DFT results

At the GGA-PBEsol level, V2GeO6 in C2/m (spins alternating (010) planes) shows a volume per atom of 10 Å³/atom. According to GGA-PBEsol, monoclinic SrPb₅Te₆ in C2/m, #12 has a hole eff. mass (directional harmonic avg.) of 0.185 mₑ. At the SevenNet-l3i5 (machine-learned potential) level, monoclinic TiNb₂NiSi₄ in Pm, #6 shows a volume per atom of 15 Å³/atom. According to LDA, monoclinic GaBr₂ in C2/m, #12 has a volume per atom of 29 Å³/atom. At the r2SCAN+D3(BJ) level, C2H6N10S2 in P-1 shows a lowest Γ-point phonon frequency excluding acoustic modes (imaginary reported as negative) of 94.72 1/cm. According to r²SCAN, BiTlF6 in Fm-3m (-2.4% uniaxial strain along [001]) has a hole eff. mass (directional harmonic avg.) of 0.700 mₑ, a total energy per atom referenced to zero strain of 8.368 meV atom⁻¹ and a stress along the uniaxial loading direction (positive for tension) of -4.933 GPa. At the r²SCAN level, trigonal V₂WN₃ in P3, #143 (+2% biaxial strain parallel to (0001)) shows a density of electronic states g(E) within roughly 0.4 eV on either side of the Fermi level of 0.639 states/eV per atom, a total energy per atom referenced to zero strain of 15.46 meV atom⁻¹ and a mean biaxial stress (tension positive) of 12.51 GPa. At the optB86b-vdW level, tetragonal MnPd in P4/mmm, #123 shows a volume per atom of 14 Å³/atom. Experiment gives it a volume of 14.84 Å³/atom (diffraction).